At the LDA+SOC level, vacancy-ordered double perovskite Rb2PdCl6 [Fm-3m, No. 225] (remark: doubtful) shows a hole mass (harmonic mean over directions) of 1.422 m_e. When HfO2 (phase not stated) is measured, the band gap is 6.0 eV (gate oxide). According to PBE0@PBE, the (100) surface plane of anatase HfO2 (6.0-Å-thick slab) has a computed band gap of 6.59 eV. At the Stillinger-Weber (force field) level, ordered ZnSe0.8Te0.2 [R3m, No. 160] (remark: without LO-TO splitting) shows a top optical phonon of 329 cm⁻¹. At the GGA-PBE level, a (100) film of IrCo2Ni (about 10 Å thick ({100} on the underlying tetragonal axes), with Pt for the outermost Co) shows a computed band gap of 0.00 eV. According to LDA, B2NP [P3m1, No. 156] has a computed smallest direct gap of 1.105 eV. At the GGA-PBEsol level, ordered AuBr0.75Cl0.25 [Imm2, No. 44] shows a computed band gap of 1.58 eV. At the GGA-PBE level, Ge incorporated on the P sublattice in VPO5 [C2/m, No. 12] (substituted fraction x = 1/4) (remark: doubtful: the moment doesn't fit the electron count, so bands are partly filled on this k-mesh) shows a computed widest gap near the Fermi level of 1.692 eV and a computed gap between filled and empty levels of 0.000 eV. At the GGA-PBEsol level, the (010) surface plane of YSc3InN5 [Imm2, No. 44] (4.6-Å-thick slab) shows an ionization potential of 3.71 eV. At the r²SCAN level, the (001) surface plane of NiFe [Pmma, No. 51] (17.2-Å-thick slab) shows a surface energy of 2.10 J/m². At the PBE+D2 level, N substituting for O in ZrOS [P213] (25% N) shows a computed widest gap near the Fermi level of 2.338 eV and a computed gap between filled and empty levels of 0.000 eV. At the r²SCAN level, TiSiO4 [C2] (remark: doubtful: it includes the strain energy of another functional's geometry) shows an energy of formation of -3.12 eV per atom. According to GGA-PBEsol, the (010) surface of InAlP2 [Cm] (4.0 Å film) has a mean distance to the nearest neighbour of 2.351 Å, a distance between the film's outermost nuclei of 2.860 Å and a shortest distance between two atoms of 2.305 Å. At the LDA level, neutral H in an interstitial position in ordered W0.5Mo0.5Se2 [P-6m2, No. 187] (supercell size: 24 atoms) (remark: doubtful) shows a net spin moment of the cell of 0.000 μB and a largest spin moment on one atom of 0.000 μB. According to GGA-PBEsol, Ga incorporated on the Zn sublattice in Cd2ZnSTe2 [P3m1, No. 156] (substituted fraction x = 1/4) has a lattice constant a of 4.347 Å, a lattice constant c of 10.66 Å, a mean distance from the doped site to its 4 nearest neighbours of 2.703 Å and a change in volume per atom of 1.613 %. At the GGA-PBEsol level, TiTa2VO8 [P2/m, No. 10] shows a density of 7.394 g/cm³, a mean distance to the nearest neighbour of 1.972 Å, a lattice constant a of 4.693 Å, a lattice constant b of 2.995 Å, a lattice constant c of 9.408 Å and a β of the conventional cell of 90.91 °. At the r²SCAN level, Hf2Nb2C2PN [I4/mmm, No. 139] shows a density of states within about 0.4 eV of the Fermi level of 0.390 states/eV per atom. According to GGA-PBE, Ru2GaP [P21, No. 4] has a bulk modulus of 174 GPa. As measured, bulk HfSe2 (1T octahedral layered, P-3m1) has a band gap of 1.13 eV. At the GGA-PBE level, a sheet of 1T-HfSe2 (thickness of 3 layers) shows a computed band gap of 0.37 eV. As measured, undoped GaP0.2As0.8 (alloy, F-43m) has a band gap of 1.62 eV (300 K). At the HSE06@PBE level, a neutral P antisite on the As site (site 4 of 4) in ordered GaP0.2As0.8 [Cm, No. 8] (supercell size: 30 atoms) shows a computed widest gap near the Fermi level of 1.503 eV and a computed gap between filled and empty levels of 1.503 eV. At the GGA-PBEsol level, the (001) surface plane of rock-salt TaC [Fm-3m, No. 225] (8.9-Å-thick slab) shows a density of states within about 0.2 eV of the Fermi level of 0.329 states/eV per atom. According to GGA-PBEsol, a (100) film of Pd2Au3 (t_film ≈ 8 Å, surface ∥ parent {211}_cubic, outermost Pd → Pt) has a work function of 5.60 eV. At the HSE06@PBE level, the (100) surface plane of t-ZrO2 (5.4-Å-thick slab) shows an ionization potential of 5.87 eV. At the GGA-PBE level, ZrSiC2 [P63mc, No. 186] shows a volume of 13.4 Å³ per atom. At the GGA-PBEsol level, a neutral vacancy on the Ga sublattice in ScInAlGaO6 [R3, No. 146] (40-atom cell, μi = μi(pure element)) shows a defect formation energy of 9.29 eV. At the r²SCAN+D3(BJ) level, a sheet of BiSb3Se4Te2 [Pm, No. 6] (1-layer) shows a mean electron mass of 0.12 electron masses. At the LDA level, TiNiCu [I4mm, No. 107] shows a volume of 12.0 Å³ per atom. Experimentally, bulk ZnSiP2 (chalcopyrite, I-42d) has a band gap of 2.1 eV. At the PBE+D3(BJ) level, the (11-20) surface plane of ZnSiP2 [P3m1, No. 156] (3.7-Å-thick slab) shows a computed band gap of 1.58 eV. Measurements on bulk CdGeAs2 (I-42d) find a band gap of 0.57 eV. According to HSE06+D3(BJ), the (110) surface plane of chalcopyrite CdGeAs2 (8.4-Å-thick slab) has a computed smallest direct gap of 1.408 eV. According to GGA-PBEsol, the neutral As self-interstitial in Pd5InAs [P4/mmm, No. 123] (supercell size: 28 atoms) has a largest shift of a host atom of 0.106 Å. According to PBE+rVV10L, ordered W0.5Mo0.5S2 [Cm, No. 8] (remark: doubtful: it includes the strain energy of another functional's geometry) has an energy of formation of -0.92 eV per atom. At the HSE06@PBE level, the (110) surface plane of ordered Ga0.5Al0.5As [Pmn21, No. 31] (3.6-Å-thick slab) shows an ionization potential of 5.35 eV. At the GGA-PBE level, C incorporated on the N sublattice (next to 2 Si) in Hf3Si3N8 [R3, No. 146] (substituted fraction x = 1/16) shows a computed widest gap near the Fermi level of 1.563 eV and a computed gap between filled and empty levels of 0.455 eV.